Calculated properties

Compound & Space group & System & Theory & Remark & Result & experimental value \\
\hline
rhombohedral Al$_{5}$AgCo & R3m & - & EAM (force field) & doubtful: it relaxed to a cell whose proportions differ from the given one's by over 8% & lowest optical phonon at the zone centre (negative if imaginary) 42.25 cm⁻¹ & - \\
cubic RuScNa$_{2}$O$_{6}$ & Fm$\bar{3}$m & - & GGA-PBEsol & - & lowest optical phonon at the zone centre (negative if imaginary) -120.2 cm⁻¹ & - \\
Mg2GeO4 & I4/mmm & - & GGA-PBEsol & - & lowest optical phonon at the zone centre (negative if imaginary) -211.1 cm⁻¹; mean electronic relative permittivity 3.594; onset of strong absorption (10 per μm) 4.652 eV; reflectance at 589 nm 10.60 %; refractive index at 589 nm 1.965; extinction coefficient at 589 nm 0.000 & Mg2GeO4 (Fd-3m): refractive index = 1.769 (powder, at 589 nm, grain immersion in white light) \\
orthorhombic WTi$_{3}$CN$_{2}$ & Imm2 & - & PET-OMAD-S (machine-learned potential) & - & lowest optical phonon at the zone centre (negative if imaginary) 110.9 cm⁻¹ & - \\
Pt5Ni7 & C222 & - & MEAM (force field) & - & lowest optical phonon at the zone centre (negative if imaginary) 68.13 cm⁻¹ & - \\
orthorhombic NiHfSi$_{2}$ & Pmn2$_{1}$ & - & GGA-PBEsol & - & lowest optical phonon at the zone centre (negative if imaginary) 90.26 cm⁻¹ & - \\
CrTa4NbSi6 & P2/m & - & GGA-PBEsol & - & lowest optical phonon at the zone centre (negative if imaginary) -102.7 cm⁻¹ & - \\
FeCu4Ni4 & I4/mmm & - & PET-OMat-S (machine-learned potential) & - & lowest optical phonon at the zone centre (negative if imaginary) 156.9 cm⁻¹ & - \\
C10H10Cl2HgN6O2 & P-1 & at 3 GPa & r2SCAN+D3(BJ) & - & lowest optical phonon at the zone centre (negative if imaginary) 24.97 cm⁻¹ & - \\
Sr4MgS5 & I4/mmm & - & GGA-PBEsol & - & lowest optical phonon at the zone centre (negative if imaginary) -128.9 cm⁻¹; mean electronic relative permittivity 5.111; long-wavelength refractive index (mean over directions) 2.261; birefringence (extraordinary less ordinary index) -0.001 & - \\
orthorhombic C$_{6}$H$_{2}$Br$_{2}$N$_{2}$O & P2$_{1}$2$_{1}$2$_{1}$ & P = 4 GPa & r2SCAN+D3(BJ) & - & lowest optical phonon at the zone centre (negative if imaginary) 25.34 cm⁻¹ & - \\
tetragonal In$_{4}$AuPd$_{5}$ & P4/mmm & - & MACE-MPA-0 (machine-learned potential) & - & lowest optical phonon at the zone centre (negative if imaginary) 37.82 cm⁻¹ & - \\
LaLiF4 & P4/mmm & - & GGA-PBEsol & - & lowest optical phonon at the zone centre (negative if imaginary) -177.9 cm⁻¹; mean electronic relative permittivity 2.434; long-wavelength refractive index (mean over directions) 1.560; birefringence (extraordinary less ordinary index) -0.074 & - \\
orthorhombic ZnSiBiSb & I2$_{1}$2$_{1}$2$_{1}$ & - & MACE-MPA-0 (machine-learned potential) & - & lowest optical phonon at the zone centre (negative if imaginary) 38.19 cm⁻¹ & - \\
monoclinic AuAgPd$_{8}$ & P2/m & - & EAM (force field) & - & lowest optical phonon at the zone centre (negative if imaginary) 45.06 cm⁻¹ & - \\
CuNi2AuIn2 & Cmmm & - & PET-OMat-S (machine-learned potential) & - & lowest optical phonon at the zone centre (negative if imaginary) 31.09 cm⁻¹ & - \\
V2FeC2 & Cmc21 & - & SevenNet-l3i5 (machine-learned potential) & - & lowest optical phonon at the zone centre (negative if imaginary) 113.9 cm⁻¹ & - \\
B6NAs5 & Pmm2 & - & GGA-PBEsol & - & lowest optical phonon at the zone centre (negative if imaginary) -312.1 cm⁻¹ & - \\
C10H2CuF12O4 & P-1 & - & r2SCAN+D3(BJ) & - & lowest optical phonon at the zone centre (negative if imaginary) 25.51 cm⁻¹ & - \\
cubic GaTl$_{3}$Ni$_{4}$Mn$_{4}$Nb$_{4}$ & P$\bar{4}$3m & - & MACE-MPA-0 (machine-learned potential) & not the ground state & lowest optical phonon at the zone centre (negative if imaginary) -28.47 cm⁻¹ & - \\
orthorhombic SnSrBaO$_{4}$ & Cmcm & - & MACE-MPA-0 (machine-learned potential) & - & lowest optical phonon at the zone centre (negative if imaginary) -76.28 cm⁻¹ & - \\
cubic HgBe$_{3}$S$_{4}$ & P$\bar{4}$3m & - & PBEsol+D3(BJ) & - & lowest optical phonon at the zone centre (negative if imaginary) 85.84 cm⁻¹ & - \\
Cu3PS4 & P-43m & - & r²SCAN & - & lowest optical phonon at the zone centre (negative if imaginary) 33.45 cm⁻¹ & - \\
hexagonal Sn$_{2}$Ta$_{6}$As & P$\bar{6}$2m & - & GGA-PBEsol & - & lowest optical phonon at the zone centre (negative if imaginary) 50.24 cm⁻¹ & - \\
tetragonal CoIrSc$_{2}$ & P4/mmm & - & PET-OMat-S (machine-learned potential) & - & lowest optical phonon at the zone centre (negative if imaginary) 127.4 cm⁻¹ & - \\
trigonal PtKO$_{6}$I & P312 & - & r²SCAN & - & lowest optical phonon at the zone centre (negative if imaginary) 109.6 cm⁻¹ & - \\
orthorhombic NiRu$_{5}$W$_{2}$ & Amm2 & - & GGA-PBEsol & - & lowest optical phonon at the zone centre (negative if imaginary) 104.4 cm⁻¹ & - \\
hexagonal H$_{4}$CrNBr$_{3}$ & P6$_{3}$ & - & PET-OMat-S (machine-learned potential) & - & lowest optical phonon at the zone centre (negative if imaginary) -48.53 cm⁻¹ & - \\
tetragonal Al$_{2}$In$_{3}$B$_{2}$N$_{7}$ & I4mm & - & PET-MAD-S 1.6 (machine-learned potential) & - & lowest optical phonon at the zone centre (negative if imaginary) -590.1 cm⁻¹ & - \\
hexagonal GaMnHfC & P$\bar{6}$m2 & - & MACE-MPA-0 (machine-learned potential) & - & lowest optical phonon at the zone centre (negative if imaginary) 61.17 cm⁻¹ & - \\
Mn2Fe4SiGe & P4/mmm & - & r²SCAN & doubtful: it relaxed to a cell whose proportions differ from the given one's by over 8% & lowest optical phonon at the zone centre (negative if imaginary) 80.36 cm⁻¹ & - \\
tetragonal Mn$_{6}$HgSe$_{7}$ & I$\bar{4}$m2 & - & MACE-MPA-0 (machine-learned potential) & - & lowest optical phonon at the zone centre (negative if imaginary) 21.59 cm⁻¹ & - \\